First-principles data

trisodium arsenide in No. 194 by DFT-PBEsol => cell length a 5.043 Å, c-axis length 8.981 Å; vs lab value: a = 5.098, c = 9 Å (AsNa3 type (hP8))
alpha-stannous sulfide in No. 62 by rev-vdW-DF2 => cell length a 11.35 Å, b-axis length 4.026 Å, c-axis length 4.316 Å; vs lab value: a = 11.19, b = 3.98, c = 4.33 Å (295 K, synchrotron powder XRD, on the paper's own axes)
W<sub>2</sub>Ta<sub>2</sub>CN<sub>3</sub> in No. 35, W-site Nb, 1 out of 8 by DFT (LDA) => cell length a 5.649 Å, b-axis length 5.803 Å, c-axis length 5.013 Å, average bond length at the dopant site (6 nearest neighbors) 2.202 Å, volumetric strain based on volume per atom 0.376 %
2H-copper aluminum dioxide by DFT-PBE => cell length a 2.882 Å, c-axis length 11.41 Å; vs lab value: a = 2.858, c = 11.293 Å (diffraction)
CoPdSi<sub>4</sub> in No. 123, Pd-site Cu, 1 out of 4 by DFT-PBEsol => cell length a 3.794 Å, c-axis length 5.763 Å, average bond length at the dopant site (8 nearest neighbors) 2.431 Å, volumetric strain based on volume per atom -1.044 %
Ge<sub>3</sub>Si<sub>3</sub>C<sub>2</sub> in No. 156, Si-site Ga (site 2 of 3), 1 out of 12 by DFT-PBEsol => cell length a 3.422 Å, c-axis length 12.18 Å, average bond length at the dopant site (3 nearest neighbors) 2.123 Å, volumetric strain based on volume per atom 1.522 %
Al<sub>3</sub>GaO<sub>6</sub> in No. 146, Al-site Sn (site 2 of 3), dopant: Sn, 8.33% by DFT-PBEsol => cell length a 4.904 Å, c-axis length 13.18 Å, average bond length at the dopant site (6 nearest neighbors) 2.171 Å, volumetric strain based on volume per atom 3.463 %
Mg<sub>3</sub>HgS<sub>2</sub>Te<sub>2</sub> in No. 156 by DFT-PBEsol => cell length a 4.305 Å, c-axis length 13.94 Å, theoretical density 4.398 g/cc, ⟨d<sub>NN</sub>⟩ 2.565 Å, shortest interatomic contact 2.442 Å
MoWSe<sub>4</sub> in No. 187, W-site Ta, 1 out of 4 by rev-vdW-DF2 => cell length a 3.326 Å, c-axis length 12.93 Å, average bond length at the dopant site (6 nearest neighbors) 2.574 Å, volumetric strain based on volume per atom 0.383 %
VNbN<sub>2</sub> in No. 187, Nb-site Zr, dopant: Zr, 11.1% by DFT-PBE => cell length a 2.875 Å, c-axis length 5.540 Å, average bond length at the dopant site (6 nearest neighbors) 2.256 Å, volumetric strain based on volume per atom 0.779 %
CdMg<sub>3</sub>F<sub>8</sub> in No. 63, Mg-site Na (site 2 of 2), 1 out of 6 by DFT-PBEsol => cell length a 6.362 Å, b-axis length 13.75 Å, c-axis length 6.795 Å, average bond length at the dopant site (6 nearest neighbors) 2.207 Å, volumetric strain based on volume per atom 3.289 %
KO<sub>3</sub>Br in No. 160 by DFT-r2SCAN => cell length a 5.953 Å, c-axis length 8.268 Å, theoretical density 3.279 g/cc, ⟨d<sub>NN</sub>⟩ 1.907 Å, shortest interatomic contact 1.665 Å; vs lab value: a = 6.01, c = 8.162 Å (295 K, powder X-ray diffraction), density 3.27 g/cm³
HfSe2 in P-3m1, Br substituting for Se, under -3% of biaxial strain in the (0001) plane, 1 in 18 by PBE+D3(BJ) => cell length a 3.604 Å, c-axis length 6.176 Å, average bond length at the dopant site (3 nearest neighbors) 2.759 Å, volumetric strain based on volume per atom 0.528 %
tetragonal AlPt<sub>3</sub> in No. 127 by DFT-PBEsol => cell length a 5.452 Å, c-axis length 7.831 Å; vs lab value: a = 5.465, c = 7.804 Å (GaPt3 type, powder XRD with LaB6 standard)
rock-salt zinc monosulfide in No. 225 by DFT-PBEsol => cell length a 5.017 Å, theoretical density 5.126 g/cc, ⟨d<sub>NN</sub>⟩ 2.508 Å, S–neighbour distance averaged over the 6 closest atoms 2.508 Å; vs lab value: ZnS (phase not stated): density 4 g/cm³ (powder, typical pigment grade)
WVGe<sub>2</sub>Si<sub>2</sub> in No. 38 by DFT-r2SCAN => cell length a 4.571 Å, b-axis length 4.575 Å, c-axis length 7.977 Å
CsCl-type SiCo in No. 221 by DFT-PBE => cell length a 2.785 Å
AlGaLa<sub>2</sub>O<sub>6</sub> in No. 148, Ga-site Hg, 1 out of 4 by DFT-PBE => cell length a 5.577 Å, c-axis length 13.49 Å, average bond length at the dopant site (6 nearest neighbors) 2.238 Å, volumetric strain based on volume per atom 3.854 %
Ga<sub>6</sub>P<sub>2</sub>As<sub>3</sub>Sb in No. 156 by DFT-PBEsol => cell length a 3.988 Å, c-axis length 19.80 Å
scandium orthoaluminate in No. 161, Sc-site Mg, 1 out of 8 by DFT-PBEsol => cell length a 5.071 Å, c-axis length 13.07 Å, average bond length at the dopant site (6 nearest neighbors) 2.122 Å, volumetric strain based on volume per atom -0.513 %
c-elemental silicon by DFT-PBEsol => cell length a 5.436 Å; vs lab value: a = 5.43 Å (diamond, 300 K)
MgCrPCl in Pmm2 by DFT-PBEsol => cell length a 3.749 Å, b-axis length 4.441 Å, c-axis length 5.306 Å, theoretical density 2.683 g/cc, ⟨d<sub>NN</sub>⟩ 2.405 Å, Cl–neighbour distance averaged over the 4 closest atoms 2.522 Å
In<sub>3</sub>NAsSb in No. 156, As-site Si, 1 out of 4 by DFT-PBE => cell length a 4.142 Å, c-axis length 10.69 Å, average bond length at the dopant site (4 nearest neighbors) 2.548 Å, volumetric strain based on volume per atom -1.064 %
SnSiC<sub>2</sub> in No. 186, C-site B (next to 3 Si and 1 Sn), 1 out of 16 by DFT-PBE => cell length a 3.348 Å, c-axis length 11.11 Å, average bond length at the dopant site (4 nearest neighbors) 2.085 Å, volumetric strain based on volume per atom 1.029 %
In<sub>3</sub>AlAs<sub>4</sub> in No. 215, In-site Cd, 1 out of 12 by DFT-PBEsol => cell length a 5.978 Å, average bond length at the dopant site (4 nearest neighbors) 2.610 Å, volumetric strain based on volume per atom -0.208 %
Ge<sub>2</sub>STe in No. 8, S-site I, biaxial strain: -2%, strain plane: (100) ({0001} in the hexagonal basis), I doping level: 25% by DFT-PBEsol => cell length a 7.955 Å, b-axis length 3.902 Å, c-axis length 6.664 Å, average bond length at the dopant site (3 nearest neighbors) 2.995 Å, volumetric strain based on volume per atom 10.11 %
B2 ScAl in Pm-3m, Zr substituting for Sc, 1 in 16 by DFT-PBEsol => cell length a 3.346 Å, average bond length at the dopant site (8 nearest neighbors) 2.908 Å, volumetric strain based on volume per atom -0.004 %
wurtzite GaN in P63mc by DFT-PBE => cell length a 3.221 Å, c-axis length 5.247 Å; vs lab value: a = 3.18, c = 5.17 Å
Si4GeC in Pm, Mg substituting for Si (site 7 of 8), 1 in 24 by DFT-PBEsol => cell length a 7.500 Å, b-axis length 3.214 Å, c-axis length 8.467 Å, ⟨d<sub>NN</sub>⟩ at the dopant site 2.202 Å, volumetric strain based on volume per atom 1.643 %
NbW<sub>2</sub>VS<sub>8</sub> in No. 25, S-site Cl (site 3 of 4), 1 out of 16 by PBE+D3(BJ) => cell length a 3.181 Å, b-axis length 11.81 Å, c-axis length 5.509 Å, average bond length at the dopant site (3 nearest neighbors) 2.471 Å, volumetric strain based on volume per atom -1.467 %
MoWN<sub>2</sub> in No. 25, W-site Zr, 1 out of 8 by DFT-PBE => cell length a 2.883 Å, b-axis length 2.880 Å, c-axis length 4.999 Å, average bond length at the dopant site (6 nearest neighbors) 2.248 Å, volumetric strain based on volume per atom 1.027 %
W<sub>3</sub>Ge<sub>2</sub>Si<sub>4</sub> in No. 12 by DFT (LDA) => cell length a 12.05 Å, b-axis length 4.556 Å, c-axis length 4.555 Å, theoretical density 10.94 g/cc, ⟨d<sub>NN</sub>⟩ 2.594 Å, β (conventional cell) 100.9 °